First-principles data

Compound & Symmetry & System & Functional & Remark & Result & experimental value \\
\hline
rhombohedral LiGaNCl & R3m, no. 160 & - & PBE+D3(BJ) & - & mean electron effective mass 0.24 m_e & - \\
orthorhombic TaMnB$_{2}$ & Amm2, no. 38 & (010) plane strained biaxially by +1.5%, remaining dimensions unchanged & MACE-MPA-0 (machine-learned potential) & doubtful: it relaxed to a cell whose proportions differ from the given one's by over 8% & energy relative to the unstrained cell 8.553 meV/atom; mean in-plane stress, positive in tension 8.999 GPa & - \\
CuAu-ordered InGaSb2 & P-4m2 & - & DFT-PBEsol & - & bulk modulus 47 GPa & - \\
rhombohedral bismuth oxide fluoride & R$\bar{3}$m, no. 166 & - & DFT-r2SCAN & - & volume 15.5 Å³/atom & BiOF (P4/nmm): volume = 14.57 Å³/atom (diffraction) \\
Zr4Al2CN & P-3m1 & - & PET-OMAD-S (machine-learned potential) & - & elastic constant C44 89.71 GPa & - \\
hexagonal TaMoSe$_{4}$ & P$\bar{6}$m2, no. 187 & uniaxial [11$\bar{2}$0] strain of +2% & PBE+D3(BJ) & - & volume 20.8 Å³/atom & - \\
rhombohedral LuGdTe$_{2}$ & R$\bar{3}$m, no. 166 & - & PET-OMat-S (machine-learned potential) & - & shear modulus (Hill average) 20.41 GPa; Young's modulus (Hill average) 54.85 GPa; elastic constant C11 82.82 GPa; elastic constant C12 33.56 GPa; elastic constant C13 55.55 GPa; elastic constant C33 75.64 GPa & - \\
rhombohedral V$_{2}$CN & R$\bar{3}$m, no. 166 & - & PET-OMat-S (machine-learned potential) & - & volume 8.9 Å³/atom & - \\
rock-salt LiCl & Fm-3m & - & GW (G0W0@PBEsol) & - & theoretical band gap 8.73 eV & band gap = 9.4 eV (NaCl structure) \\
orthorhombic ZrPtCo$_{5}$Ge$_{6}$ & Cmm2, no. 35 & - & PET-OMat-S (machine-learned potential) & - & volume 13.9 Å³/atom & - \\
tetragonal Sr$_{2}$HfTiO$_{6}$ & P4/mmm, no. 123 & uniaxial [110] strain of +0.5% & DFT-PBEsol & - & lattice constant a 5.665 Å; lattice constant c 4.029 Å; density 6.390 g/cm³; mean distance to the nearest neighbour 2.143 Å; shortest distance from Hf to its first shell of neighbours 2.014 Å; longest distance from Hf to its first shell of neighbours 2.065 Å & - \\
orthorhombic GaB$_{2}$AsSb$_{2}$ & Imm2, no. 44 & - & PET-OMat-S (machine-learned potential) & - & bulk modulus 82 GPa & - \\
In4Te2SeS & P3m1 & +3% biaxial strain in the (0001) plane & PBE+D3(BJ) & - & lattice constant a 4.272 Å; lattice constant c 16.55 Å; density 5.242 g/cm³; mean distance to the nearest neighbour 2.747 Å; shortest distance from S to its first shell of neighbours 2.634 Å; longest distance from S to its first shell of neighbours 2.634 Å & - \\
Pt & Fm-3m & - & DFT-PBE & - & density of states within about 0.2 eV of the Fermi level 1.908 states/eV per atom; mean Fermi velocity 4.035 10⁵ m/s; shear modulus (Hill average) 53.18 GPa; Young's modulus (Hill average) 148.8 GPa; elastic constant C11 301.6 GPa; elastic constant C12 218.4 GPa & shear modulus = 62.2 GPa, Young's modulus = 172 GPa (293 K), C11 = 347 GPa (fcc), C12 = 251 GPa (cubic, single crystal, 298 K) \\
Ca2MgZn3O6 & R3 & - & rigid-ion Morse (force field) & - & volume 13.7 Å³/atom & - \\
rhombohedral Cu$_{2}$Co$_{3}$Ni$_{3}$ & R$\bar{3}$m, no. 166 & P = 5 GPa & EAM (force field) & - & volume 11.0 Å³/atom & - \\